Task: estimate the GLLB-SC result for Ruddlesden-Popper distrontium stannate (space group I4/mmm, tetragonal) (under biaxial strain of +1% in the (001) plane).
Answer: hole conductivity effective mass (directional harmonic mean) 1.744 m₀

Task: estimate the DFT (PBEsol) result for a 2D sheet of CdMnCl$_4$ (remark: doubtful).
Answer: hole conductivity effective mass (directional harmonic mean) 1.369 m₀

Q: What does r2SCAN meta-GGA give for CdHgZnTe$_3$ (space group P3m1, trigonal)?
A: The hole conductivity effective mass (directional harmonic mean) is 0.121 m₀, the VRH shear modulus G is 16.23 GPa, the Hill Young's modulus E$_H$ is 43.21 GPa, the c$_{11}$ is 67.07 GPa and the c$_{12}$ is 31.05 GPa.

Q: What does DFT (PBE) give for In$_2$GaAlN$_4$ (space group Cm, monoclinic)?
A: The hole conductivity effective mass (directional harmonic mean) is 0.290 m₀.

Q: What does r2SCAN+rVV10 give for Ga$_2$B$_2$N$_3$As (space group Pmm2, orthorhombic) (pressurized to 2 GPa)?
A: The hole conductivity effective mass (directional harmonic mean) is 1.181 m₀.

Q: What does rSCAN give for a 2D sheet of ZrSSe (biaxial in-plane strain ε = +2%)?
A: The hole conductivity effective mass (directional harmonic mean) is 0.244 m₀, the ΔE vs. the undeformed cell is 8.615 meV atom⁻¹ and the mean in-plane stress (σ$_{xx}$ + σ$_{yy}$)/2 (negative in compression) is 1.671 N/m.

Q: What does PBEsol+D3(BJ) give for GaAlO$_3$ (space group Cm, monoclinic) (pressurized to 3 GPa) (remark: doubtful)?
A: The hole conductivity effective mass (directional harmonic mean) is 3.443 m₀.

Q: What does DFT (PBEsol) give for LaScAl$_2$O$_6$ (space group I$\bar{4}$2m, tetragonal)?
A: The hole conductivity effective mass (directional harmonic mean) is 1.014 m₀.

Task: estimate the MS2 result for SnGeO$_2$ (space group Pmc2$_1$, orthorhombic).
Answer: hole conductivity effective mass (directional harmonic mean) 0.543 m₀

Q: What does DFT (PBEsol) give for CdSnGe$_2$O$_7$ (space group C2, monoclinic)?
A: The hole conductivity effective mass (directional harmonic mean) is 2.452 m₀.

Q: What does r2SCAN meta-GGA give for Zn$_5$S$_3$Se$_2$ (space group Cm, monoclinic) (+2% [001] uniaxial strain)?
A: The hole conductivity effective mass (directional harmonic mean) is 0.360 m₀, the ΔE vs. the undeformed cell is 2.860 meV atom⁻¹ and the uniaxial stress (tension positive) is 2.291 GPa.

Q: What does PBE+D3(BJ) give for silicon(IV) oxide (space group P6$_2$22, hexagonal) (+2.25% shear, axes [1$\bar{1}$00] and [11$\bar{2}$0]) (remark: doubtful)?
A: The hole conductivity effective mass (directional harmonic mean) is 3.052 m₀.

Task: estimate the PW91 result for a 2D sheet of W$_2$S$_3$Se (biaxial in-plane strain ε = +1%).
Answer: hole conductivity effective mass (directional harmonic mean) 2.338 m₀

Task: estimate the PBE+D3(BJ) result for MgSn$_3$Cd$_2$O$_6$ (space group P4mm, tetragonal) (pressurized to 1.5 GPa).
Answer: hole conductivity effective mass (directional harmonic mean) 0.802 m₀

Q: What does DFT-LDA give for wurtzite InP (space group P63mc)?
A: The hole conductivity effective mass (directional harmonic mean) is 0.148 m₀, the VRH shear modulus G is 33.92 GPa, the Hill Young's modulus E$_H$ is 87.99 GPa, the c$_{11}$ is 121.3 GPa and the c$_{12}$ is 53.31 GPa.
Experiment gives InP (F-43m) a shear modulus of 33 GPa and a Young's modulus of 86 GPa. Experiment gives InP (P63mc) a hole mass of 0.25 m_e (nanostructure, in the basal plane, magneto-photoluminescence up to 29 T).

Task: estimate the GLLB-SC result for TeMoO$_6$ (space group P4/mbm, tetragonal) (pressurized to 10 GPa) (remark: doubtful).
Answer: hole conductivity effective mass (directional harmonic mean) 2.077 m₀

Q: What does r2SCAN meta-GGA give for Li$_2$GeMoO$_6$ (space group R$\bar{3}$, rhombohedral) (pressurized to 8 GPa)?
A: The hole conductivity effective mass (directional harmonic mean) is 1.797 m₀.

Task: estimate the DFT (PBEsol) result for LaSb$_5$O$_{12}$ (space group R$\bar{3}$m, rhombohedral) (under biaxial strain of +2.4% in the (0001) plane, other dimensions fixed) (remark: doubtful).
Answer: hole conductivity effective mass (directional harmonic mean) 2.113 m₀

Task: estimate the r2SCAN meta-GGA result for InGa$_3$Al$_2$N$_6$ (space group Cm, monoclinic).
Answer: hole conductivity effective mass (directional harmonic mean) 0.656 m₀

Task: estimate the DFT (PBE) result for SnSrTi$_2$O$_6$ (space group P4mm, tetragonal).
Answer: hole conductivity effective mass (directional harmonic mean) 0.690 m₀

Q: What does rSCAN give for Mg$_3$Zn$_2$Se$_5$ (space group Immm, orthorhombic) (remark: doubtful)?
A: The hole conductivity effective mass (directional harmonic mean) is 0.457 m₀.

Task: estimate the r2SCAN meta-GGA result for HfZrSi2Se8 (space group I-4m2).
Answer: hole conductivity effective mass (directional harmonic mean) 0.867 m₀

Q: What does DFT-LDA give for titanium orthosilicate (space group Pnc2, orthorhombic)?
A: The hole conductivity effective mass (directional harmonic mean) is 1.442 m₀.

Q: What does DFT (PBEsol) give for zirconium(IV) silicate (space group F$\bar{4}$3m, cubic) (in the GeSiO$_4$ lattice) (remark: doubtful)?
A: The hole conductivity effective mass (directional harmonic mean) is 2.977 m₀.

Q: What does DFT-LDA give for ZnHgS$_2$ (space group P3m1, trigonal) (remark: doubtful: the gap is so narrow that the bands may be inverted)?
A: The hole conductivity effective mass (directional harmonic mean) is 0.125 m₀.

Q: What does DFT (PBE) give for Al2PAs (space group R3m) (+3% uniaxial strain along [0001], other dimensions held)?
A: The hole conductivity effective mass (directional harmonic mean) is 0.265 m₀, the ΔE vs. the undeformed cell is 8.670 meV atom⁻¹ and the uniaxial stress (tension positive) is 4.194 GPa.

Task: estimate the GFN1-xTB (tight binding) result for WMo3S8 (space group Pmm2) (+2.4% biaxial strain in the (010) plane, other dimensions held) (remark: doubtful: it relaxed to a cell whose proportions differ from the given one's by over 8%).
Answer: hole conductivity effective mass (directional harmonic mean) 0.903 m₀, ΔE vs. the undeformed cell 12.34 meV atom⁻¹ and average in-plane stress (tensile positive) 4.476 GPa

Task: estimate the DFT (PBE) result for Sc$_7$InN$_8$ (space group C2/m, monoclinic) (under biaxial strain of +1% in the (010) plane).
Answer: hole conductivity effective mass (directional harmonic mean) 0.389 m₀, ΔE vs. the undeformed cell 3.130 meV atom⁻¹ and average in-plane stress (tensile positive) 4.233 GPa

Q: What does PBE+U give for Ag$_2$TaNbO$_6$ (space group R3, rhombohedral)?
A: The hole conductivity effective mass (directional harmonic mean) is 1.821 m₀.

Q: What does PBE+D3(BJ) give for Al$_4$TeSe$_2$S (space group P3, trigonal) (under biaxial strain of -1% in the (0001) plane)?
A: The hole conductivity effective mass (directional harmonic mean) is 0.473 m₀, the ΔE vs. the undeformed cell is 1.783 meV atom⁻¹ and the average in-plane stress (tensile positive) is -1.114 GPa.

Task: estimate the DFT-LDA result for SrCaHf$_2$O$_6$ (space group I$\bar{4}$2m, tetragonal) (remark: doubtful).
Answer: hole conductivity effective mass (directional harmonic mean) 0.825 m₀

Q: What does PBE+D4 give for Na$_6$O$_2$BrI (space group P4/mmm, tetragonal) (under biaxial strain of +1% in the (100) plane, other dimensions fixed)?
A: The hole conductivity effective mass (directional harmonic mean) is 1.389 m₀.